formula & space group & system & method & remark & result & experiment \\
\hline
trigonal Zn2MgO3 & P3m1 & at 16 GPa & rev-vdW-DF2 & doubtful & reciprocal of the direction-averaged inverse hole effective mass 0.676 m_e & - \\
trigonal Ga3AlAu4O8 & P-3m1 & - & DFT (PBE) & - & density 9.746 g/cm^3; mean NN distance 2.033 angstrom; lattice parameter a 3.021 angstrom; lattice constant c 24.83 angstrom; average distance from the Au site to its 2 nearest neighbors 2.113 angstrom & - \\
La2LuAlO6 & C2/m & - & PBE0@PBE & - & calculated band gap 6.7 eV & - \\
cubic perovskite SrNbO3 & Pm-3m & -1% uniaxial strain along [110] & PET-OMAD-S (machine-learned potential) & - & energy relative to the unstrained structure 0.694 meV atom⁻¹; tension-positive uniaxial stress -1.693 GPa & - \\
rhombohedral InZnGaO4 & R3m & - & DFT (PBEsol) & - & density 6.381 g/cm^3; mean NN distance 1.983 angstrom; lattice parameter a 3.315 angstrom; lattice constant c 25.75 angstrom; average distance from the Zn site to its 4 nearest neighbors 1.987 angstrom & InZnGaO4 (R-3m): density 6.1 g/cm³ (single crystal, epitaxial film, X-ray reflectivity) \\
trigonal GeSi2 & P3m1 & - & r2SCAN meta-GGA & - & single-crystal elastic constant C33 195.1 GPa; single-crystal elastic constant C44 59.68 GPa; Poisson's ratio from the Hill-averaged bulk and shear moduli 0.204; estimated Vickers hardness (empirical correlation) 9.972 GPa; polycrystalline longitudinal sound velocity 7.213 km/s; transverse acoustic velocity vT in polycrystalline form 4.399 km/s & - \\
rhombohedral Zn4CdSe5 & R3m & (0001) plane strained biaxially by -1.5%, remaining dimensions unchanged & DFT (PBEsol) & - & reciprocal of the direction-averaged inverse hole effective mass 0.293 m_e; energy relative to the unstrained structure 5.359 meV atom⁻¹; average in-plane stress (tensile positive) -2.285 GPa & - \\
hexagonal TaMoTe4 & P-6m2 & biaxial ε∥ = +1%, (0001) plane & rev-vdW-DF2 & - & calculated band gap 0.0 eV & - \\
rhombohedral Al3Co & R-3m & - & PET-OMat-S (machine-learned potential) & - & GH 51.28 GPa; Young's modulus E in the Hill approximation 132.0 GPa; single-crystal elastic constant C11 167.3 GPa; single-crystal elastic constant C12 76.43 GPa; single-crystal elastic constant C13 60.22 GPa; single-crystal elastic constant C33 200.9 GPa & - \\
monoclinic Ga3In2As5 & C2 & - & DFT (PBEsol) & - & atomic volume 25 Å³/atom & - \\
rhombohedral Sn2InLiO6 & R3 & with the lattice vectors of LiInTi2O6 & DFT (PBEsol) & - & mean NN distance 1.983 angstrom; average distance from the Sn site to its 6 nearest neighbors 2.045 angstrom & - \\
rhombohedral Fe2RuBiO6 & R3 & - & DFT (PBEsol) & - & magnetic moment 0.1 Bohr magnetons per atom & - \\
trigonal YGaO3 & P3m1 & - & MACE-MPA-0+D3(BJ) (machine-learned potential) & - & GH 34.37 GPa; Young's modulus E in the Hill approximation 92.18 GPa; single-crystal elastic constant C11 230.4 GPa; single-crystal elastic constant C12 126.5 GPa; single-crystal elastic constant C13 62.21 GPa; single-crystal elastic constant C33 79.65 GPa & - \\
tetragonal Hf2PbBaO6 & P4/mmm & (001) plane strained biaxially by +1.6%, remaining dimensions unchanged & DFT (PBEsol) & doubtful & reciprocal of the direction-averaged inverse hole effective mass 1.504 m_e & - \\
wurtzite ZnTe & P63mc & - & r²SCAN0 & - & calculated smallest valence-to-conduction band gap at the same k-point 3.376 eV & ZnTe (P63mc): band gap 2.3 eV (nanostructure, micro-photoluminescence of single nanowires at room temperature) \\
hexagonal Pt6Si2Ge & P-6 & - & PET-OMat-S (machine-learned potential) & - & ΔHf -0.5 eV/atom & - \\